Calculated properties

Within r²SCAN, PuTl$_3$ (No. 221) (+4.5% biaxial strain in (111), no Poisson relaxation) is found to have a net magnetic moment μ of 0.0 μB/atom.
Fe$_3$RhPt$_2$ (No. 156) was studied in HISS, where its net magnetic moment μ equals 1.9 μB/atom.
CrMoO3 (R-3c) was studied in v2-sregTM, where its net magnetic moment μ equals 0.7 μB/atom.
Within LAK, Cs2RuCl2Br4 (No. 139) is found to have a net magnetic moment μ of 0.2 μB/atom.
NdBi2O4Cl (P4/mmm) was studied in BEEF-vdW, where its net magnetic moment μ equals 0.4 μB/atom.
Sr$_2$Fe$_2$OSe$_2$F$_2$ (No. 139) (ferromagnetic (101) sheets with alternating magnetization) was studied in r²SCAN, where its net magnetic moment μ equals 0.0 μB/atom.
Mn2SeTe (Cm) was studied in MGGAC, where its net magnetic moment μ equals 0.0 μB/atom.
CoAg$_4$Cu$_5$ (No. 156) was studied in r²SCAN, where its net magnetic moment μ equals 0.2 μB/atom.
CrAg3 (I4/mmm) was studied in PBEsol, where its net magnetic moment μ equals 1.1 μB/atom.
vanadium monotelluride (No. 63) (in the unit cell of VSe) was studied in r²SCAN, where its net magnetic moment μ equals 0.0 μB/atom.
HfZrMn4 (F-43m) (spins tetrahedral) was studied in WC, where its net magnetic moment μ equals 0.0 μB/atom.
Within PBEsol+SOC, CuS$_2$C$_2$O$_6$H$_6$ (No. 2) is found to have a net magnetic moment μ of 0.1 μB/atom.
Hf$_2$Fe$_2$In (No. 127) (in the unit cell of Ti$_2$Fe$_2$In) was studied in PBEsol, where its net magnetic moment μ equals 0.4 μB/atom.
Within BEEF-vdW, MnS6F2 (C2/m) (spins alternating (010) planes) is found to have a net magnetic moment μ of 0.0 μB/atom.
Within HSE06, SrVNiAs$_2$ (No. 119) is found to have a net magnetic moment μ of 0.2 μB/atom.
VSnS$_3$Se (No. 6) was studied in LDA, where its net magnetic moment μ equals 0.1 μB/atom.
Within BEEF-vdW, Sr2FeWO6 (Fm-3m) (spins alternating (111) planes) is found to have a net magnetic moment μ of 0.0 μB/atom.
Within HSE06, Co3Cu (Pmmn) is found to have a net magnetic moment μ of 1.5 μB/atom.
VCo$_4$Ga$_3$ (No. 63) (10 GPa) was studied in PBEsol, where its net magnetic moment μ equals 0.2 μB/atom.
Within LAK, Fe$_3$Mo (No. 223) (in the unit cell of CrFe$_3$) (remark: doubtful) is found to have a net magnetic moment μ of 1.5 μB/atom.
Within PBEsol, CaMnO$_2$ (No. 123) (parallel magnetic moments) is found to have a net magnetic moment μ of 0.8 μB/atom.
Fe$_7$InCN (No. 131) was studied in PBEsol, where its net magnetic moment μ equals 1.0 μB/atom.
ilmenite nickel titanate (-1% strain applied along the [0001] axis) was studied in HSE06, where its net magnetic moment μ equals 0.4 μB/atom. Measurements on unstrained NiTiO3 (R-3) find a saturation moment per atom of 0.446 μB (in a saturating field, 1.5 K, pulsed-field magnetisation).
Within optB86b-vdW, TiCoNi$_2$Ge$_2$ (No. 99) is found to have a net magnetic moment μ of 0.3 μB/atom.
NpSi3 (P4/mmm) (+1.6% biaxial strain in the (001) plane) was studied in r²SCAN, where its net magnetic moment μ equals 0.0 μB/atom.
ordered MnSi$_{0.5}$Ge$_{0.5}$ (No. 4) was studied in optB88-vdW, where its net magnetic moment μ equals 0.5 μB/atom. Experimentally, MnSi0.5Ge0.5 (alloy, B20 cubic chiral, P213) has a saturation moment per atom of 0.5 μB (high-field magnetization).
Within PBEsol+SOC, Fe$_5$Al$_3$ (No. 65) is found to have a net magnetic moment μ of 0.4 μB/atom.
Within DD-r2SCANH, GdAgOSe (P4/nmm) is found to have a net magnetic moment μ of 1.8 μB/atom.
MnAu$_5$ (No. 65) was studied in r²SCAN, where its net magnetic moment μ equals 0.7 μB/atom.
CrRh$_6$Ru (No. 123) was studied in AM05, where its net magnetic moment μ equals 0.2 μB/atom.
Within HSE06, MnNiV$_2$O$_7$ (No. 5) (-3% strain applied along the [001] axis) (remark: not the ground state; doubtful: it relaxed to a cell whose proportions differ from the given one's by over 8%) is found to have a net magnetic moment μ of 0.6 μB/atom.
Within HLE17, KReF6 (Fm-3m) is found to have a net magnetic moment μ of 0.2 μB/atom.